{"formula": "CoPtGeSi", "sg": "P21", "case": "(100) surface, 4.8 Å film", "xc": "DFT-PBEsol", "mean distance to the nearest neighbour [Å]": 2.361, "distance between the film's outermost nuclei [Å]": 3.124, "shortest distance between two atoms [Å]": 2.330}
{"formula": "GaScO3", "sg": "Cm", "case": "neutral O vacancy (next to 1 Ga and 2 Sc), 30-atom cell, from the pure elements", "xc": "SevenNet-l3i5 (machine-learned potential)", "formation energy [eV]": 5.69}
{"formula": "Al5GaN6", "sg": "P3m1", "case": "Si_{N} (site 5 of 6), 1/24 substitution", "xc": "PBE+D4", "remark": "doubtful: it includes the strain energy of another functional's geometry", "substitution energy [eV]": 6.65}
{"formula": "ZrHgS3", "sg": "R-3c", "xc": "MACE-MPA-0 (machine-learned potential)", "remark": "without LO-TO splitting", "highest zone-center phonon [cm-1]": 348}
{"formula": "(001) AlGaS3 surface", "sg": "C2/m", "case": "6.9 Å slab", "xc": "HSE06@PBE", "theoretical smallest direct gap [eV]": 3.106}
{"formula": "(0001) dhcp Al surface", "sg": "P63/mmc", "case": "11.7 Å slab", "xc": "MACE-MPA-0 (machine-learned potential)", "surface energy [J/m2]": 0.75, "observed": "Al (Fm-3m): mean surface energy = 0.98 J/m²"}
{"formula": "(100) NiPtSi2 surface", "sg": "Pmn21", "case": "7.0 Å slab", "xc": "DFT-PBE", "mean distance to the nearest neighbour [Å]": 2.322, "distance between the film's outermost nuclei [Å]": 5.277, "shortest distance between two atoms [Å]": 2.247}
{"formula": "RuGe", "sg": "Pm-3m", "case": "Pd_{Ru}, 1/16 substitution", "xc": "optB88-vdW", "remark": "doubtful: it includes the strain energy of another functional's geometry", "substitution energy [eV]": 0.03}
{"formula": "AlGaO3", "sg": "R-3", "xc": "revPBE", "remark": "doubtful: it includes the strain energy of another functional's geometry", "formation energy [eV/atom]": -2.23}
{"formula": "α-quartz SiO2", "case": "H_{O}, 1/18 substitution", "xc": "DFT-PBEsol", "net spin moment of the cell [μB]": 1, "largest spin moment on one atom [μB]": 0.098}
{"formula": "Ga2AlP2As", "sg": "I-4m2", "case": "(100) surface, 7.8 Å film", "xc": "HSE06@PBE", "electron affinity [eV]": 3.90}
{"formula": "(110) IrSnO4 surface", "sg": "I41md", "case": "4.6 Å slab", "xc": "DFT-PBEsol", "surface energy [J/m2]": 1.55}
{"formula": "ZnCd3Te2Se2", "sg": "Cmm2", "case": "As_{Se}, 25% As-doped", "xc": "DFT (LDA)", "lattice constant a [Å]": 8.601, "lattice constant b [Å]": 8.696, "lattice constant c [Å]": 6.077, "mean distance from the doped site to its 4 nearest neighbours [Å]": 2.516, "change in volume per atom [%]": -0.613}
{"formula": "(11-20) CdMgSe2 surface", "sg": "P3m1", "case": "8.5 Å slab", "xc": "HSE06@PBE", "theoretical band gap [eV]": 2.89}
{"formula": "InAl2As3", "sg": "P3m1", "xc": "DFT-PBEsol", "lattice constant a [Å]": 4.099, "lattice constant c [Å]": 20.25, "density [g/cm³]": 4.434, "mean distance to the nearest neighbour [Å]": 2.487, "mean distance from As to its 4 nearest neighbours [Å]": 2.519}
{"formula": "CoSi2", "case": "(111) slab, thickness: approx. 9 Å", "xc": "DFT-r2SCAN", "density of states within about 0.2 eV of the Fermi level [states/eV per atom]": 0.660}
{"formula": "orthorhombic Ca3NAs", "xc": "MACE-MPA-0 (machine-learned potential)", "volume [Å³/atom]": 21.6, "observed": "volume = 21.45 Å³/atom (diffraction)"}
{"formula": "TaInO2S2", "sg": "Cmmm", "xc": "SevenNet-l3i5 (machine-learned potential)", "remark": "without LO-TO splitting", "highest zone-center phonon [cm-1]": 655}
{"formula": "NiPtSi", "sg": "I-4m2", "xc": "SevenNet-0 (machine-learned potential)", "bulk modulus [GPa]": 184}
{"formula": "CdPdO2", "sg": "Pmna", "case": "(110) surface, 3.5 Å film", "xc": "DFT (LDA)", "remark": "doubtful: it includes the strain energy of another functional's geometry", "surface energy [J/m2]": 1.11}
{"formula": "Cd3S2Se", "sg": "P3m1", "case": "(11-20) surface, 6.4 Å film", "xc": "DFT-PBE", "theoretical band gap [eV]": 1.64}
{"formula": "VNbO5", "sg": "Cc", "case": "N_{O} (site 3 of 5), 5% N-doped", "xc": "DFT-PBEsol", "net spin moment of the cell [μB]": 1, "largest spin moment on one atom [μB]": 0.505}
{"formula": "(10-10) Cd3Mg3S3Te2Se surface", "sg": "P31m", "case": "19.5 Å slab", "xc": "DFT-PBE", "ionization potential [eV]": 5.87}
{"formula": "wurtzite MgS", "case": "neutral O_{i}, biaxially strained by +1.6% in the (0001) plane, supercell of 36 atoms, sulfur-rich", "xc": "DFT (LDA)", "remark": "doubtful: it includes the strain energy of another functional's geometry", "formation energy [eV]": -0.88}